First-principles data

| Formula | Symmetry | System | Functional | Remark | Result | expt. |
|---|---|---|---|---|---|---|
| hexagonal BaCa2 | P6/mmm | - | r²SCAN | - | density 2.36 g/cm³; cohesive energy 2.02 eV/atom | - |
| wurtzite-stannite Cu2MgSiS4 | - | - | r²SCAN | - | strongest infrared line 516 cm⁻¹; strength of the strongest infrared line 545 km/mol per formula unit; strength per volume of all the infrared lines 16.67 km/mol per Å³; share of the strongest infrared line in the strength of all 22 %; highest vibration at Γ, without the longitudinal shift 516 cm⁻¹ | - |
| orthorhombic Fe3NiP4 | Pmc21 | - | r²SCAN | - | net magnetic moment 0.00 μB/atom | - |
| monoclinic WSe4 | C2/c | - | r2SCAN+rVV10 | - | formation energy -0.22 eV/atom | - |
| K2VCl6 | I4/mmm | - | r2SCAN+U+rVV10 | - | formation energy -1.75 eV/atom | - |
| Ca(BF4)2 | P21 | - | r²SCAN | - | formation energy -3.44 eV/atom | - |
| norbergite-type Fe3BO6 | - | - | r²SCAN | - | formation energy -1.90 eV/atom | - |
| Li5BO4 | Amm2 | - | a learned potential, on a structure that the potential relaxed and DFT didn't | - | volume by a learned potential, on a structure that it relaxed and DFT didn't 9.35 Å³ per atom; formation energy by a learned potential, on a structure that it relaxed and DFT didn't -2.275 eV per atom; energy above rivals by a learned potential, on a structure that it relaxed and DFT didn't 130 meV per atom | - |
| ThP2 | Pnma | - | PBEsol, Reuss's bound at 300 K | - | Reuss bulk modulus at 300 K by PBEsol 105 GPa | - |
| CrFeP2 | P21/m | - | r²SCAN | - | formation energy -0.44 eV/atom | - |
| cubic Li2PdGe | F-43m | - | GGA-PBE | - | net magnetic moment 0.00 μB/atom | - |
| orthorhombic Mn9Al | C2221 | - | r²SCAN | - | density 6.23 g/cm³; energy above competing phases 9 meV/atom; cohesive energy 3.32 eV/atom; states at Fermi level 0.55 per eV per atom | - |
| tetragonal AlRuO4 | P-421m | - | r²SCAN | - | volume 9.8 Å³/atom | - |
| tetragonal BaCu2As4 | I4/mmm | - | r2SCAN+rVV10 | - | formation energy -0.40 eV/atom | - |
| tetragonal LaTeBr | P4/nmm | - | r2SCAN+D4 | the crystal is unstable | energy to give off solid Br 2.47 eV per atom | - |
| orthorhombic Li2ZnTiO4 | Pmn21 | - | r²SCAN | - | formation energy -2.54 eV/atom | - |
| tetragonal ReNF4 | I4 | - | r2SCAN+rVV10 | - | net magnetic moment 0.00 μB/atom | - |
| rhombohedral Zr3Te3SeS | R-3m | - | r2SCAN+rVV10 | - | lowest plasma frequency of any direction 0.33 eV; highest plasma frequency of any direction 2.74 eV; root-mean-square Fermi velocity 4.54 10⁵ m/s; resistivity times mean free path 48.2 10⁻¹⁶ Ω m²; resistivity times mean free path, along the best axis 32.5 10⁻¹⁶ Ω m²; spin polarisation of the current, negative for the minority spin 0.0 % | - |
| tetragonal U4CrSi3 | I4/mcm | - | r²SCAN | - | density 11.48 g/cm³; cohesive energy 5.24 eV/atom; states at Fermi level 0.83 per eV per atom | - |
| hexagonal Li3Mn3GeAs2 | P-62m | - | r²SCAN | - | volume 16.6 Å³/atom | - |
| cubic Ir2Si | Fm-3m | - | GGA-PBE | - | volume 15.0 Å³/atom | - |
| TiTaFe3Al | P63mc | - | r²SCAN | - | formation energy -0.27 eV/atom | - |
| trigonal Ti3FeCo2 | P-3m1 | - | r²SCAN | - | theoretical band gap 0.00 eV | - |
| monoclinic niobium tetrabromide | Cc | nonmagnetic calculation | r2SCAN+rVV10 | - | volume 28.3 Å³/atom | NbBr4 (C2/m): volume 28.93 Å³/atom (298 K, diffraction) |